compound & symmetry & system & method & remark & result & experiment \\
\hline
CaZnSn2O6 & R3 & - & vdW-DF-cx & doubtful & hole mass (harmonic mean over directions) 2.365 m_e & - \\
Al2NP & R-3m & - & DFT (PBE) & - & lattice constant a 3.165 Å; lattice constant c 16.68 Å; density 3.406 g/cm³; mean distance to the nearest neighbour 2.235 Å & - \\
α-zinc orthovanadate & - & - & r2SCAN meta-GGA & - & net moment 0.0 μB/atom & - \\
germanium monoxide (GeO) & Cmc21 & under 1 GPa pressure & GLLB-SC & - & hole mass (harmonic mean over directions) 1.278 m_e & - \\
AgIO3 & P63 & - & MACE-MPA-0 (machine-learned potential) & - & energy of formation -0.5 eV/atom & AgIO3 (Pca21): formation enthalpy = -171.1 kJ/mol (298 K) \\
YTlBr4 & Cmmm & +2.25% uniaxial strain along [001] & DFT (PBEsol) & - & longest distance from Br to its first shell of neighbours 2.840 Å; mean transverse strain -0.732 % & - \\
In2PBr & P-6m2 & - & HSE06 hybrid DFT & - & computed smallest direct gap 1.162 eV & - \\
H2CdO2 & P-3m1 & -0.5% uniaxial strain along [0001] & DFT-LDA & without LO-TO splitting & top optical phonon 3543 cm-1 & unstrained H2CdO2 (P-3m1): highest zone-centre phonon = 3607 cm⁻¹ (powder, infrared absorption) \\
PtNi3Al4 & P4/mmm & under biaxial strain of +2.4% in the (001) plane & MACE-MPA-0 (machine-learned potential) & - & volume 13 Å³/atom & - \\
Te2Ta2Se9 & Fdd2 & - & DFT (PBE) & doubtful: it includes the strain energy of another functional's geometry & energy of formation -0.2 eV/atom & - \\
ordered Mg0.4Cd0.2Zn0.4O & R3m & +1.5% uniaxial strain parallel to [0001] & mBJ & - & mean electron mass 0.53 m_e & - \\
IrV3O6 & R3m & under biaxial strain of +3% in the (0001) plane & DFT (PBE) & - & lattice constant a 6.259 Å; lattice constant c 18.49 Å; density 3.503 g/cm³; mean distance to the nearest neighbour 1.789 Å; shortest distance from O to its first shell of neighbours 1.722 Å; longest distance from O to its first shell of neighbours 1.875 Å & - \\